Task: estimate the vdW-DF3-opt2 result for Fe₂As (P4/nmm, #129).
Answer: second-order elastic constant C33 313 GPa, second-order elastic constant C44 23.5 GPa and second-order elastic constant C66 59.4 GPa

In the lab, Ho (P63/mmc) shows a C33 of 81.1 GPa (hcp, 300 K) and a C44 of 26.1 GPa (hcp, 300 K).
Q: What does r2SCAN meta-GGA give for hcp Ho (P6₃/mmc, #194)?
A: The second-order elastic constant C33 is 87.7 GPa, the second-order elastic constant C44 is 29.3 GPa and the second-order elastic constant C66 is 28.8 GPa.

In the lab, LiH (Fm-3m) shows a C44 of 46.37 GPa (B1, single crystal, 298 K).
Q: What does DFT (PBE) give for rock salt LiH?
A: The second-order elastic constant C33 is 82.9 GPa, the second-order elastic constant C44 is 48.6 GPa and the second-order elastic constant C66 is 48.6 GPa.

Experimentally, CaO (Fm-3m) has a C44 of 80.03 GPa (lime, single crystal, 298 K).
Task: estimate the revPBE+D3 result for B1 CaO.
Answer: second-order elastic constant C33 227 GPa, second-order elastic constant C44 74.0 GPa and second-order elastic constant C66 74.0 GPa

Measurements on Tm (P63/mmc) find a C33 of 81.5 GPa (ultrasonic velocities at room temperature) and a C44 of 28.2 GPa (ultrasonic velocities at room temperature).
Q: What does DFT (PBE) give for hcp Tm (P63/mmc)?
A: The second-order elastic constant C33 is 91.3 GPa, the second-order elastic constant C44 is 29.9 GPa and the second-order elastic constant C66 is 29.8 GPa.

Task: estimate the DFT (PBE) result for BeTe (F-43m).
Answer: second-order elastic constant C33 96.4 GPa, second-order elastic constant C44 49.4 GPa and second-order elastic constant C66 49.4 GPa

Task: estimate the r2SCAN meta-GGA result for TbPO₄ (I4₁/amd, #141).
Answer: second-order elastic constant C33 380 GPa, second-order elastic constant C44 74.4 GPa and second-order elastic constant C66 16.5 GPa

Task: estimate the revTPSS result for huanzalaite (MgWO₄).
Answer: second-order elastic constant C33 280 GPa, second-order elastic constant C44 74.1 GPa and second-order elastic constant C66 45.2 GPa

Measurements on Mg2Pb (Fm-3m) find a C44 of 30.9 GPa.
Q: What does HSE06 hybrid DFT give for antifluorite Mg₂Pb?
A: The second-order elastic constant C33 is 77.7 GPa, the second-order elastic constant C44 is 34.7 GPa and the second-order elastic constant C66 is 34.7 GPa.

As measured, Pd (Fm-3m) has a C44 of 71.73 GPa (fcc, single crystal, 300 K, adiabatic).
Q: What does r2SCAN meta-GGA give for Pd (Fm3̄m, #225)?
A: The second-order elastic constant C33 is 235 GPa, the second-order elastic constant C44 is 76.5 GPa and the second-order elastic constant C66 is 76.5 GPa.

In the lab, ZnS (P63mc) shows a C33 of 140.8 GPa, a C44 of 28.6 GPa and a C66 of 32.4 GPa.
Q: What does DFT-LDA give for hexagonal ZnS?
A: The second-order elastic constant C33 is 164 GPa, the second-order elastic constant C44 is 30.6 GPa and the second-order elastic constant C66 is 36.1 GPa.

Measurements on NdB6 (Pm-3m) find a C44 of 59 GPa (single crystal, 200 K, ultrasonic).
Task: estimate the rev-vdW-DF2 result for NdB₆ (Pm3̄m, #221).
Answer: second-order elastic constant C33 469 GPa, second-order elastic constant C44 67.1 GPa and second-order elastic constant C66 67.1 GPa

Task: estimate the PBE0 result for rock salt BaS (Fm3̄m, #225).
Answer: second-order elastic constant C33 96.4 GPa, second-order elastic constant C44 19.7 GPa and second-order elastic constant C66 19.7 GPa

Experiment gives Fe3Si (Fm-3m) a C44 of 135.55 GPa (DO3).
Task: estimate the DFT (PBE) result for D03 Fe₃Si.
Answer: second-order elastic constant C33 292 GPa, second-order elastic constant C44 146 GPa and second-order elastic constant C66 146 GPa

Q: What does rev-vdW-DF2 give for rock salt SrSe (Fm3̄m, #225)?
A: The second-order elastic constant C33 is 106 GPa, the second-order elastic constant C44 is 21.3 GPa and the second-order elastic constant C66 is 21.3 GPa.

As measured, MgSiO3 (R-3) has a C33 of 382 GPa (ilmenite, single crystal), a C44 of 106 GPa (ilmenite structure, 298 K) and a C66 of 152 GPa (ilmenite, single crystal).
Task: estimate the r²SCANh result for akimotoite (MgSiO3) (R-3).
Answer: second-order elastic constant C33 386 GPa, second-order elastic constant C44 112 GPa and second-order elastic constant C66 160 GPa

In the lab, HfV2 (Fd-3m) shows a C44 of 17 GPa (200 K, sound velocity).
Q: What does PBE+D3 give for cubic Laves phase HfV₂?
A: The second-order elastic constant C33 is 163 GPa, the second-order elastic constant C44 is 3.6 GPa and the second-order elastic constant C66 is 3.6 GPa.

As measured, WC (P-6m2) has a C33 of 972 GPa (single crystal, ultrasonic pulse-echo) and a C44 of 328 GPa (single crystal, ultrasonic pulse-echo).
Task: estimate the revPBE+D3 result for α-WC.
Answer: second-order elastic constant C33 993 GPa, second-order elastic constant C44 328 GPa and second-order elastic constant C66 249 GPa

When YNi2B2C (I4/mmm) is measured, the C33 is 256.1 GPa (77 K, ultrasonic phase method), the C44 is 64.4 GPa (single crystal, 300 K, resonant ultrasound spectroscopy) and the C66 is 142 GPa (300 K, ultrasound).
Q: What does RPBE give for YNi₂B₂C (I4/mmm, #139)?
A: The second-order elastic constant C33 is 256 GPa, the second-order elastic constant C44 is 58.8 GPa and the second-order elastic constant C66 is 120 GPa.

Q: What does r²SCAN+D4 give for Ti₂AlC MAX phase?
A: The second-order elastic constant C33 is 298 GPa, the second-order elastic constant C44 is 121 GPa and the second-order elastic constant C66 is 131 GPa.

Task: estimate the LAK result for ErPdSb (F-43m).
Answer: second-order elastic constant C33 140 GPa, second-order elastic constant C44 53.1 GPa and second-order elastic constant C66 53.1 GPa

Experiment gives CdTe (F-43m) a C44 of 20 GPa (single crystal).
Q: What does r²SCAN+rVV10 give for zinc-blende CdTe (F-43m)?
A: The second-order elastic constant C33 is 53.1 GPa, the second-order elastic constant C44 is 19.4 GPa and the second-order elastic constant C66 is 19.4 GPa.

Q: What does optB88-vdW give for Rb₂CuCl₄ (Cmce, #64)?
A: The second-order elastic constant C33 is 31.4 GPa, the second-order elastic constant C44 is 14.5 GPa and the second-order elastic constant C66 is 4.1 GPa.

Q: What does r²SCANh give for KAl₃(SO₄)₂(OH)₆ (R3̄m, #166)?
A: The second-order elastic constant C33 is 70.1 GPa, the second-order elastic constant C44 is 44.8 GPa and the second-order elastic constant C66 is 72.4 GPa.